Computed values

Q: What does HSE06 hybrid DFT give for RbCaSbI6 in P312?
A: The lowest q = 0 optical phonon frequency ν_opt (minus sign if imaginary) is 17.87 cm⁻¹.

Task: estimate the DFT (PBEsol) result for Rh5Mg in R32 (at 12 GPa).
Answer: lowest q = 0 optical phonon frequency ν_opt (minus sign if imaginary) 136.8 cm⁻¹

Task: estimate the PET-OMAD-S (machine-learned potential) result for Hg2Au2YMg in P-3m1 (on the lattice of MgYAu2Zn2).
Answer: lowest q = 0 optical phonon frequency ν_opt (minus sign if imaginary) 32.35 cm⁻¹

Q: What does r2SCAN meta-GGA give for Sr2OS in R-3m (on the lattice of Ba2OS) (remark: doubtful: two programs disagree under PBEsol)?
A: The lowest q = 0 optical phonon frequency ν_opt (minus sign if imaginary) is -55.12 cm⁻¹.

Q: What does r²SCAN+D3(BJ) give for Mo2WTaS8 in P3m1?
A: The lowest q = 0 optical phonon frequency ν_opt (minus sign if imaginary) is 18.21 cm⁻¹.

Task: estimate the DFT (PBEsol) result for RuVMo4 in P4/mmm.
Answer: lowest q = 0 optical phonon frequency ν_opt (minus sign if imaginary) 106.0 cm⁻¹

Task: estimate the DFT (PBEsol) result for PbGe4C in P3m1.
Answer: lowest q = 0 optical phonon frequency ν_opt (minus sign if imaginary) 21.64 cm⁻¹

Task: estimate the HSE06 hybrid DFT result for ZrTe in P-6m2.
Answer: lowest q = 0 optical phonon frequency ν_opt (minus sign if imaginary) 208.4 cm⁻¹

Task: estimate the r²SCAN+D3(BJ) result for ordered Cd0.25Mg0.75S0.75Se0.25 in Pmm2.
Answer: lowest q = 0 optical phonon frequency ν_opt (minus sign if imaginary) 57.02 cm⁻¹, mean clamped-ion dielectric constant 4.260 and mean long-wavelength refractive index 2.064

Task: estimate the DFT (PBEsol) result for Zn3Ni2Sr in P6/mmm.
Answer: lowest q = 0 optical phonon frequency ν_opt (minus sign if imaginary) 96.94 cm⁻¹, phonon-limited basal-plane resistivity at room temperature 19.35 μΩ·cm, c-axis electron-phonon resistivity at room temperature 8.562 μΩ·cm, dimensionless electron–phonon coupling λ_el-ph 0.348 and electron mean free path at room temperature 8.001 nm

Q: What does r2SCAN meta-GGA give for CdZn3Mg2S2Se4 in P1?
A: The lowest q = 0 optical phonon frequency ν_opt (minus sign if imaginary) is 52.93 cm⁻¹.

Task: estimate the PET-MAD-S 1.6 (machine-learned potential) result for ZnSiSb2 in Pna21.
Answer: lowest q = 0 optical phonon frequency ν_opt (minus sign if imaginary) 48.31 cm⁻¹

Q: What does r2SCAN meta-GGA give for MoCu2Ni in P4/mmm (remark: doubtful: a missing or small moment may come from starting with too little spin, or none)?
A: The lowest q = 0 optical phonon frequency ν_opt (minus sign if imaginary) is 84.50 cm⁻¹.

Q: What does rev-vdW-DF2 give for gamma-InSe in R3m?
A: The lowest q = 0 optical phonon frequency ν_opt (minus sign if imaginary) is 38.38 cm⁻¹, the average lattice thermal conductivity at room temperature is 6.614 W m⁻¹ K⁻¹, the lattice thermal conductivity perpendicular to the c axis at room temperature is 9.147 W m⁻¹ K⁻¹, the c-axis lattice thermal conductivity at room temperature is 1.548 W m⁻¹ K⁻¹ and the mean κ_lat of the monoisotopic crystal at room temperature is 6.734 W m⁻¹ K⁻¹.
Experimentally, it has a thermal conductivity of 0.76 W/(m K) (γ, along c), a thermal conductivity of 8.5 W/(m K) (γ, in the basal plane) and a thermal conductivity of 0.76 W/(m K) (along c, 295 K, time-domain thermoreflectance).

Q: What does PET-OMat-S+D3(BJ) (machine-learned potential) give for C2F6O3 in P-1 (at 6 GPa)?
A: The lowest q = 0 optical phonon frequency ν_opt (minus sign if imaginary) is 59.69 cm⁻¹.

Q: What does rVV10 give for InSbSeTe2 in C2/m (+3% uniaxial strain along [010], other dimensions held)?
A: The lowest q = 0 optical phonon frequency ν_opt (minus sign if imaginary) is 35.24 cm⁻¹.